Computed values

Formula  Symmetry  System  Theory  Remark  Result  measured
ordered Ba0.75Sr0.25  #187  -  GGA-PBEsol  -  density of states within about 0.2 eV of the Fermi energy 1.490 states/eV per atom; average v_F 1.980 10⁵ m/s  -
Ta4Mo5 intermetallic  #139  (110) surface plane, thickness t = 6.8 Å  rev-vdW-DF2  -  workfunction 4.92 eV  -
AuCuSn2  P-3m1  (10-10) surface, 3.7 Å film  HSE  doubtful: it includes the strain energy of another functional's geometry  specific surface energy 0.57 J/m^2  -
trigonal barium disilicide  #164  (10-11) surface plane, thickness t = 11.6 Å  HSE  doubtful: it includes the strain energy of another functional's geometry  specific surface energy 0.52 J/m^2  -
InAl2Ga2Sb5  Imm2  -  GGA-PBEsol  -  cell volume per atom 30.0 Å3/atom  -
Li2MgIrO4 (lithium magnesium iridium oxide)  #10  point defect V_{Li}⁰ (site 2 of 2), relative to the pure elements, supercell of 32 atoms  GGA-PBEsol  doubtful  formation enthalpy 3.47 eV  -
half-Heusler TmAuSn  -  -  GGA-PBEsol  -  cell length a 6.666 Å  a = 6.599 Å (powder X-ray diffraction)
MnPdTe4 (manganese palladium telluride)  -  slab cut parallel to the (010) plane, thickness ≈ 8 Å, indexed as {11-20} in the underlying hexagonal cell  r²SCAN  doubtful  density of states within about 0.2 eV of the Fermi energy 0.426 states/eV per atom; spin polarization P close to the Fermi level 23.73 %  -
Sc3IrO  R-3c  -  GGA-PBEsol  -  K_0 135 GPa  -
ScAg2ZnF7 (scandium silver zinc fluoride)  #44  point defect Cu_{Zn}, 1 out of 4  HSE  -  computed maximum bandgap in the neighbourhood of the Fermi energy 4.023 eV; computed energy gap between occupied and unoccupied states 4.023 eV; net μ_spin per cell 1 μ_B; maximum spin magnetic moment on a single atom 0.848 μ_B  -
PtPdAgB (platinum palladium silver boride)  #160  -  r²SCAN  -  density of states within about 0.4 eV of the Fermi energy 0.224 states/eV per atom  -
MgAgBi intermetallic  -  slab cut parallel to the (110) plane, thickness ≈ 12 Å, Cu substituted for the outermost Ag  HSE  -  workfunction 4.15 eV  -
CoV  Pm-3m  (110) surface, 10.1 Å film  N12  -  density of states within about 0.2 eV of the Fermi energy 1.357 states/eV per atom; spin polarization P close to the Fermi level 42.53 %; maximum spin magnetic moment on a single atom 1.205 μ_B  -
Ba6RuOsN6O  #146  -  GGA-PBEsol  -  cell volume per atom 20.8 Å3/atom  -
H2FePO5  #15  point defect Ni_{Fe}, 1 out of 4  GGA-PBEsol  not the ground state; doubtful: the cell isn't fully relaxed  substitution energy E_sub 1.38 eV  -
Ta2Nb4As3P3  #44  point defect V_{As}⁰ (site 1 of 3), relative to the pure elements, supercell of 48 atoms  HSE  doubtful: it includes the strain energy of another functional's geometry  formation enthalpy 4.45 eV  -
AuO (gold oxide)  #14  point defect S_{O}, 1 out of 16  PBE0  -  computed maximum bandgap in the neighbourhood of the Fermi energy 1.537 eV; computed energy gap between occupied and unoccupied states 1.537 eV  -
VAsTe  #71  -  GGA-PBEsol  -  density of states within about 0.4 eV of the Fermi energy 0.839 states/eV per atom; spin polarization P close to the Fermi level 32.54 %; maximum spin magnetic moment on a single atom 0.672 μ_B  -
RuPt4Pd  P4/mmm  (110) surface, 7.7 Å film  r²SCAN+D3(BJ)  -  density of states within about 0.2 eV of the Fermi energy 1.355 states/eV per atom  -
YAu2Ga2 intermetallic  #139  point defect Au_{i}⁰, supercell size: 25 atoms  HSE  -  density of states within about 0.4 eV of the Fermi energy 0.329 states/eV per atom  -
ordered Hf0.75Ti0.25Au  #42  -  HSE  -  cell volume per atom 18.9 Å3/atom  -
AlIn2GaSe2S2  #8  -  r²SCAN+D3(BJ)  -  ρ_calc 4.720 g/cm3; nearest-neighbor distance averaged over all atoms 2.439 Å; cell length a 10.94 Å; unit-cell edge length b 3.789 Å; c-axis lattice parameter 9.890 Å; β angle of the conventional unit cell 109.8 °  -
Si2Se  #63  -  HSE  doubtful: it includes the strain energy of another functional's geometry  formation energy -0.20 eV per atom  -
Au2In2Bi intermetallic  #36  (100) surface plane, thickness t = 6.4 Å  HSE  -  workfunction 4.22 eV  -